{"compound": "SnSiO₄", "space_group": "Cmmm, #65", "system": "at 4 GPa", "method": "MACE-MPA-0+D3(BJ) (machine-learned potential)", "remark": "without LO-TO splitting", "top zone-centre optical mode [cm^-1]": 858}
{"compound": "beta-quartz SiO₂", "method": "DFT (LDA)", "remark": "doubtful: it includes the strain energy of another functional's geometry", "formation enthalpy [eV/atom]": -3.0, "expt.": "SiO2 (cristobalite): formation enthalpy = -909.5 kJ/mol, or -3.142 eV/atom (298 K)"}
{"compound": "GeSi2N4", "space_group": "Pm", "system": "-0.8% biaxial strain in the (100) plane", "method": "DFT-PBE", "average volume per atom [Å³/atom]": 11}
{"compound": "KNaZn₂F₆", "space_group": "Fm-3m, #225", "system": "[001] axis strained uniaxially by +3%", "method": "DFT-PBE", "average volume per atom [Å³/atom]": 14}
{"compound": "CuPt-ordered Ga₂SbAs", "method": "LAK", "calculated energy band gap [eV]": 0.0, "expt.": "GaAs0.5Sb0.5 (alloy, F-43m): band gap = 0.81 eV"}
{"compound": "TiSi₃C₄", "space_group": "P-4m2, #115", "method": "GFN1-xTB (tight binding)", "remark": "doubtful", "m_e* [m₀]": 5.30}
{"compound": "MgZnSiGeO₆", "space_group": "R3, #146", "system": "(0001) in-plane biaxial strain of -1.5%", "method": "DFT-PBE", "calculated energy band gap [eV]": 3.6}
{"compound": "ScIn3B2N6", "space_group": "Cm", "method": "PET-OMat-S (machine-learned potential)", "average volume per atom [Å³/atom]": 12}
{"compound": "TiMo₃N₄", "space_group": "P2/m, #10", "method": "SCAN", "average DOS within approximately ±0.2 eV of the Fermi level [states/eV per atom]": 0.441}
{"compound": "Li₂H₂SeO₅", "space_group": "P2₁, #4", "method": "DFT-PBEsol", "shortest bond length from H to its first coordination sphere [Å]": 0.992, "distance from hydrogen to the furthest atom in its first coordination sphere [Å]": 0.995}
{"compound": "TaAs", "space_group": "I4₁md, #109", "method": "DFT (LDA)", "C44 [GPa]": 95.12}
{"compound": "rock-salt InSb", "space_group": "Fm-3m", "method": "DFT-r2SCAN", "average DOS within approximately ±0.2 eV of the Fermi level [states/eV per atom]": 0.611, "mean Fermi velocity ⟨v_F⟩ [10⁵ m/s]": 9.804}
{"compound": "InGaNAs", "space_group": "I212121", "method": "SevenNet-0 (machine-learned potential)", "Debye temperature Θ_D from the average sound velocity [K]": 220.6}
{"compound": "In₂Al₅As₇", "space_group": "I-4m2, #119", "system": "(110) in-plane biaxial strain of -1.5%", "method": "DFT-PBEsol", "hole conductivity effective mass (directional harmonic mean) [m₀]": 0.181, "strain energy [meV atom⁻¹]": 3.441, "mean biaxial stress (tension positive) [GPa]": -1.524}
{"compound": "LiCa₂LaTi₄O₁₂", "space_group": "I4/mmm, #139", "system": "at 16 GPa", "method": "DFT (LDA)", "relative volume variation [%]": -6.540}
{"compound": "spinel FeCr₂O₄", "system": "[110] axis strained uniaxially by +1%", "method": "DFT-PBEsol", "calculated energy band gap [eV]": 0.0, "expt.": "unstrained FeCr2O4 (Fddd): band gap = 2.5 eV (single crystal, 10 K, optical conductivity onset from reflectivity)"}
{"compound": "ScAlN₂", "space_group": "P4/mmm, #123", "method": "DFT-PBEsol", "calculated minimum vertical band gap [eV]": 0.576}
{"compound": "Pd4Au3Ag2In3", "space_group": "P-3m1", "system": "at 12 GPa", "method": "DFT (LDA)", "calculated energy band gap [eV]": 0.0}
{"compound": "CaTi₂O₄", "space_group": "Cmcm, #63", "system": "[010] axis strained uniaxially by -1.6%", "method": "PET-OMat-S (machine-learned potential)", "average volume per atom [Å³/atom]": 11, "expt.": "unstrained CaTi2O4 (Cmcm): volume = 10.87 Å³/atom (diffraction)"}
{"compound": "HfO₂", "space_group": "C2/m, #12", "system": "same cell size and shape as TiO₂", "method": "DFT-PBE", "calculated minimum vertical band gap [eV]": 4.888, "expt.": "unstrained HfO2 (monoclinic, P21/c): smallest direct gap = 5.61 eV (powder, 300 K, diffuse reflectance)"}
{"compound": "GeSiO₄", "space_group": "Pc, #7", "system": "(001) in-plane biaxial strain of +3%", "method": "revPBE+D3(BJ)", "calculated minimum vertical band gap [eV]": 4.877}
{"compound": "Zn₄Te₃S", "space_group": "Cm, #8", "system": "[010] axis strained uniaxially by +1%", "method": "DFT-PBEsol", "m_e* [m₀]": 0.12}
{"compound": "Sc₄InN₅", "space_group": "R-3m, #166", "method": "DFT (LDA)", "a-axis lattice constant [Å]": 3.173, "c lattice constant [Å]": 38.51, "calculated density [g/cm3]": 5.411, "⟨d_NN⟩ [Å]": 2.226, "shortest bond length from Sc to its first coordination sphere [Å]": 2.205, "distance from scandium to the furthest atom in its first coordination sphere [Å]": 2.235}
{"compound": "CaZrO₃", "space_group": "P3m1, #156", "system": "(0001) in-plane biaxial strain of +1%", "method": "GW (G0W0 from PBE)", "calculated energy band gap [eV]": 5.3}